Computed values

[PBE] cubic VRe [Pm-3m]: average volume per atom = 14.0 A^3/atom
[PBE] Zr3InN [Pm-3m]: ΔE_f = -0.86 eV/atom
[r²SCAN+rVV10] CuGe [P63/mmc]: ΔE_f = 0.11 eV/atom
[PBE0] rhombohedral K2Mg(CO3)2 (potassium magnesium carbonate) [R-3m]: ΔE_f = -1.97 eV/atom
[r²SCAN+U] monoclinic FeP2O4F4 [C2]: ΔE_f = -2.52 eV/atom
[r²SCAN] Gd3Rh2In4 [P-62m]: average volume per atom = 23.0 A^3/atom
[r²SCAN] hexagonal Mn2Ge [P-62m]: noncollinear (NCL) energy gain ΔE vs. the lowest collinear (CL) state = 0.0 meV per magnetic atom, non-collinear energy gain ΔE at fixed cell and atomic positions = 0.0 meV per magnetic atom, energy gain of noncoplanar order over the lowest coplanar or collinear state = 0.0 meV per magnetic atom, energy gain of the lowest magnetic state found (collinear or noncollinear) over the trial's own order = 0.0 meV per magnetic atom, net magnetization per magnetic atom after relaxation of the spin directions = 3.13 μB, magnetization allowing for noncollinear spins = 1.73 T
[r²SCAN+rVV10] orthorhombic KO2 (potassium superoxide) [Immm]: ΔE_f = -1.00 eV/atom; vs experiment: KO2 (I4/mmm): formation enthalpy -284.93 kJ/mol (298 K)
[r²SCAN] trigonal Co2GaGe2 [P-3m1]: crystallographic density D_x = 8.23 g/cm³, formation energy ΔE_cp relative to the most competing phases = 50 meV/atom, cohesion energy = 4.08 eV/atom, electronic density of states at the Fermi level N(E_F) = 0.30 per eV per atom
[r²SCAN+rVV10] monoclinic MnNb2S4 [Pc]: maximal altermagnetic spin-splitting energy = 0.08 eV, average altermagnetic spin splitting = 0.018 eV, energy gain of the most stable altermagnetic configuration over the lowest non-altermagnetic one = 1.6 meV per magnetic atom
[the Hubbard-I limit (on PBEsol, with multiplets scaled to measurement)] tetragonal CePt5Al2 [I4/mmm]: valence state of the f-block ion (Hubbard-I limit) = 3, Hubbard-I excitation energy for fⁿ → fⁿ⁺¹ + valence-band hole = 4.6 eV
[r²SCAN] orthorhombic K2OsSbO6 [Imma]: average volume per atom = 14.2 A^3/atom